{"compound": "BiHf2KO6", "space_group": "Pmn2_1", "method": "DFT-PBE", "magnetization M [μ_B/atom]": 0.00}
{"compound": "Ba3BiCsPb", "space_group": "Pmc2_1", "method": "DFT-HSE06", "calculated Eg [eV]": 0.37}
{"compound": "Ag2S4SnTl2", "space_group": "Ibam", "method": "r2SCAN+rVV10", "magnetization M [μ_B/atom]": 0.00}
{"compound": "BrN3S4", "space_group": "P2_1/m", "method": "r2SCAN+rVV10", "calculated Eg [eV]": 1.55}
{"compound": "fcc elemental rhodium", "method": "DFT-PBE", "cell volume per atom [A^3/atom]": 14.0, "lab value": "volume 13.75 Å³/atom (diffraction)"}
{"compound": "F3HeNi", "space_group": "Fm-3m", "method": "r2SCAN+U", "cell volume per atom [A^3/atom]": 10.5}
{"compound": "vaterite-type yttrium orthoborate", "space_group": "C2/c", "method": "DFT-r2SCAN", "ρ [g/cm³]": 4.50, "signed distance to the hull of all other phases (positive above) [meV/atom]": -83, "atomisation energy per atom [eV per atom]": 7.14}
{"compound": "ZnZr3(111) surface", "space_group": "Pm-3m", "method": "DFT-r2SCAN", "vacuum work function [eV]": 4.00}
{"compound": "F2LiSY", "space_group": "Amm2", "method": "DFT-r2SCAN", "ρ [g/cm³]": 3.93, "signed distance to the hull of all other phases (positive above) [meV/atom]": 49, "atomisation energy per atom [eV per atom]": 5.32}
{"compound": "Tl3W2Br9", "space_group": "Cm", "method": "r2SCAN+rVV10", "largest atom-resolved magnetic moment [μ_B]": 1.26, "magnetization [T]": 0.00, "energy advantage of parallel spin alignment over the best alternative arrangement [meV per magnetic atom]": -130}
{"compound": "Cs12Cu11O12", "space_group": "C2", "method": "DFT-r2SCAN", "ρ [g/cm³]": 4.56, "signed distance to the hull of all other phases (positive above) [meV/atom]": 26, "atomisation energy per atom [eV per atom]": 3.49}
{"compound": "B4O12Si3", "space_group": "R3", "method": "DFT-PBE", "ρ [g/cm³]": 1.03, "signed distance to the hull of all other phases (positive above) [meV/atom]": 32, "atomisation energy per atom [eV per atom]": 6.54}
{"compound": "Fe4GdY", "space_group": "R-3m", "method": "DFT-r2SCAN", "largest atom-resolved magnetic moment [μ_B]": 7.61, "magnetization [T]": 0.04, "absolute spin polarisation at the Fermi level [%]": 69, "energy advantage of parallel spin alignment over the best alternative arrangement [meV per magnetic atom]": -102}
{"compound": "In5RhY", "space_group": "P4/mmm", "method": "DFT-PBE", "calculated Eg [eV]": 0.00}
{"compound": "Al3Ca2Zn", "space_group": "R-3m", "method": "DFT-r2SCAN", "ΔHf [eV per atom]": -0.34}
{"compound": "AlK2S5Ta", "space_group": "P-1", "method": "r2SCAN+rVV10", "magnetization M [μ_B/atom]": 0.00}
{"compound": "GeLi2O6Te", "space_group": "R3", "method": "DFT-PBE", "ρ [g/cm³]": 4.71, "signed distance to the hull of all other phases (positive above) [meV/atom]": -21, "atomisation energy per atom [eV per atom]": 4.38}
{"compound": "F6HgSr2", "space_group": "P-62m", "method": "DFT-r2SCAN", "magnetization M [μ_B/atom]": 0.00}
{"compound": "anhydrous cadmium sulfate", "space_group": "Cmcm", "method": "DFT-r2SCAN", "shear modulus [GPa]": 30, "Young's modulus [GPa]": 82}
{"compound": "BiMnNTh", "space_group": "P4/nmm", "method": "r2SCAN+rVV10", "cell volume per atom [A^3/atom]": 21.8}
{"compound": "Pb4Se5Sn", "space_group": "R-3m", "method": "r2SCAN+rVV10", "bulk elastic modulus [GPa]": 54}
{"compound": "Li2OsVO6", "space_group": "R3", "method": "r2SCAN+U", "magnetization M [μ_B/atom]": 0.00}
{"compound": "CuLi2Si", "space_group": "F-43m", "method": "DFT-PBE", "magnetization M [μ_B/atom]": 0.00}
{"compound": "B4Re2VW", "space_group": "Pmm2", "method": "DFT-r2SCAN", "bulk elastic modulus [GPa]": 343}
{"compound": "BRe", "space_group": "P-6m2", "method": "DFT-r2SCAN", "magnetization M [μ_B/atom]": 0.00}
{"compound": "CoFeP", "space_group": "P4_2/mmc", "method": "DFT-r2SCAN", "cell volume per atom [A^3/atom]": 11.7}
{"compound": "AgGa3Pd6", "space_group": "C2/m", "system": "no spin", "method": "DFT-PBE", "ρ [g/cm³]": 10.31, "atomisation energy per atom [eV per atom]": 3.77, "D(EF) [per eV per atom]": 0.32}
{"compound": "Na2Nb4O11", "space_group": "P1", "method": "r2SCANh", "ΔHf [eV per atom]": -2.80}
{"compound": "Ni2Sb2ZnZr", "space_group": "P-4m2", "method": "DFT-PBE", "ΔHf [eV per atom]": -0.47}
{"compound": "Ca2FeO4", "space_group": "Cmce", "method": "DFT-r2SCAN", "cell volume per atom [A^3/atom]": 11.7}
{"compound": "CuAuSn", "space_group": "I4/mmm", "method": "DFT-r2SCAN", "magnetization M [μ_B/atom]": 0.00}
{"compound": "AsGaO3", "space_group": "R-3", "method": "r2SCAN+rVV10", "ρ [g/cm³]": 4.90, "signed distance to the hull of all other phases (positive above) [meV/atom]": 28, "atomisation energy per atom [eV per atom]": 4.62}